Computed values

Formula, Space group, Case, Method, Remark, Result, observed
PtS2, P-3m1, "two-dimensional structure, 2-layer-thick film", DFT (r2SCAN), -, computed lowest direct bandgap 1.353 eV, -
Ca3Ag3AsP2, P-62m, -, r2SCAN+rVV10, -, mean atomic volume 20.2 Å³ per atom, -
W2Mo2Se7Te, P3m1, -, vdW-DF-C09, -, computed largest Eg near the Fermi energy 0.561 eV; computed HOMO-LUMO gap 0.561 eV, -
diamond (C), -, -, DFT (r2SCAN), -, mean atomic volume 5.6 Å³ per atom, "volume = 5.67 Å³/atom (323 K, diffraction)"
Ti5Pd3Si8, Pm, -, DFT (PBEsol), -, mean atomic volume 14.4 Å³ per atom, -
GeSi5 (010) surface, Imm2, 11.6 Å film with H-terminated surfaces, DFT (PBE), -, computed band gap Eg 0.95 eV, -
Mg2SnSiN4, Pc, -, DFT (PBEsol), doubtful, harmonic average of the effective mass of holes over crystal directions 1.948 m0, -
ordered In0.5Ga0.5P, Cm, -, DFT (PBEsol), -, average distance d_avg from In to the 4 nearest atoms 2.524 Å, -
CdZnTe2, I-42d, -, DFT (PBE), -, mean atomic volume 32.7 Å³ per atom, -
YAlO3, R-3c, "(11-20) surface, 10.6 Å film", DFT (PBE), -, surface formation energy 1.23 J/m2, -
Ti2Ga (10-10) surface, P63/mmc, d_slab = 15.5 Å, vdW-DF-C09, -, vacuum work function 3.66 eV, -
Sc2Sb2Se2STe3, -, two-dimensional structure, DFT (PBE), doubtful: it includes the strain energy of another functional's geometry, E_form -0.79 eV atom⁻¹, -
Na2TaNbO6, R3, "Ta_i (q = 0) defect, 40-atom cell, chemical potentials of the pure elements", AM05, doubtful: it includes the strain energy of another functional's geometry, E_form 2.87 eV, -
PdNi (11-20) surface, R-3m, d_slab = 8.0 Å, DFT (PBEsol), -, surface formation energy 2.07 J/m2, -
TiSe2, -, two-dimensional structure, DFT (PBE), -, vacuum work function 5.35 eV, -
Na3As-type Na3P, -, -, PBE+D3(BJ), -, computed lowest direct bandgap 0.407 eV, -
CdHg2Te3, P3m1, "neutral Te vacancy (next to 1 Cd and 3 Hg), 24-atom cell, from the pure elements", PET-OMAD-S (machine-learned potential), -, E_form 1.44 eV, -
SnTaVS6, P312, -, DFT (r2SCAN), -, net magnetic moment μ 0.19 μB per atom, -
PbSi5C6, P3m1, "neutral C vacancy (site 1 of 6), 36-atom cell", DFT (r2SCAN), "doubtful: the moment doesn't fit the electron count, so bands are partly filled on this k-mesh", total spin moment ms of the cell 0.915 μB; maximum local spin moment 0.182 μB, -
TiMo (010) surface, Cmmm, d_slab = 9.3 Å, DFT (PBE), -, surface formation energy 2.16 J/m2, -
In2SeS, R3m, -, r2SCAN+D3(BJ), -, unit-cell edge length a 3.949 Å; cell length c 49.63 Å, -
Mn3Fe3Si2, P-6m2, "Ga_Si defect (site 1 of 2), 25% Ga substitution", DFT (PBE), -, electronic density of states near the Fermi level (within about 0.4 eV) 1.034 states/eV per atom; spin polarization near EF 3.11 %; total spin moment ms of the cell 17.32 μB; maximum local spin moment 1.497 μB, -
YSc3AlInAs6, Pmm2, "v_As (q = 0) defect (site 3 of 6), 24-atom cell, chemical potentials of the pure elements", DFT (PBEsol), -, E_form 1.82 eV, -
Ru3Rh2NiAl6, C2/m, "v_Al (q = 0) defect (next to 2 Ni, 2 Rh and 4 Ru), 24-atom cell, chemical potentials of the pure elements", DFT (PBE), -, E_form 3.82 eV, -
LaRu2P2 (101) surface, I4/mmm, d_slab = 11.3 Å, r2SCAN+rVV10, -, electronic density of states near the Fermi level (within about 0.2 eV) 0.671 states/eV per atom, -
C54-TiSi2 (001) surface, -, d_slab = 6.4 Å, DFT (LDA), -, vacuum work function 4.02 eV, TiSi2 (Fddd): work function = 3.95 eV
ScNb2VB4 (010) surface, Amm2, d_slab = 6.6 Å, MACE-MPA-0 (machine-learned potential), -, surface formation energy 2.73 J/m2, -
In6As5Sb, Pm, "neutral In vacancy (site 3 of 6), 24-atom cell, from the pure elements", DFT (PBE), doubtful, E_form 3.09 eV, -
LaSeBr, Pnma, -, PET-MAD-S 1.6 (machine-learned potential), -, G_VRH 17.39 GPa; Young's modulus E in the Hill approximation 46.13 GPa, -
InGaAsSb, Pmm2, "(100) surface, 15.3 Å film", DFT (PBE), -, ionisation energy 4.55 eV, -
ordered Hg0.5Zn0.5Se, P3m1, -, PET-OMat-S (machine-learned potential), -, C44 17.24 GPa; Poisson's ratio (Hill) 0.325; isotropic aggregate VP 3.337 km s⁻¹; transverse elastic wave velocity in the polycrystal 1.698 km s⁻¹; Debye temperature from elastic constants 188.6 K, -
PbSnO2, P4/nmm, "two-dimensional structure, 5-layer-thick film", revPBE+D3(BJ), doubtful, ionisation energy 3.09 eV, -